{"formula": "Ni4CoSi10", "sg": "I4/mmm", "case": "(001)-plane biaxial strain: -0.5%", "xc": "PBE", "volume [Å³ per atom]": 13.2}
{"formula": "MoRu", "sg": "P-6m2", "case": "-1.2% biaxial strain in the (0001) plane", "xc": "PBEsol", "volume [Å³ per atom]": 14.1}
{"formula": "Ni2Hf3Si3", "sg": "Cmcm", "case": "(010)-plane biaxial strain: +0.8%", "measured": "unstrained Ni2Hf3Si3 (Cmcm): volume = 15.35 Å³/atom (diffraction)", "xc": "r²SCAN", "volume [Å³ per atom]": 15.1}
{"formula": "Zr5Ge3", "sg": "P6_3/mcm", "case": "+3% uniaxial deformation along [0001]", "xc": "SevenNet-0 (machine-learned potential)", "volume [Å³ per atom]": 20.4}
{"formula": "InAuCs2Br6", "sg": "Fm-3m", "case": "under an applied pressure of 1.5 GPa", "xc": "PET-OMat-S (machine-learned potential)", "volume [Å³ per atom]": 33.2}
{"formula": "CuAgCl2", "sg": "R-3m", "case": "under an applied pressure of 12 GPa", "xc": "PBEsol", "volume [Å³ per atom]": 15.4}
{"formula": "Ta4CN", "sg": "P312", "case": "(11-20)-plane biaxial strain: +0.8%", "xc": "PBEsol", "volume [Å³ per atom]": 13.5}
{"formula": "PdMo2Ru", "sg": "P4/mmm", "xc": "PET-OMat-S (machine-learned potential)", "volume [Å³ per atom]": 15.6}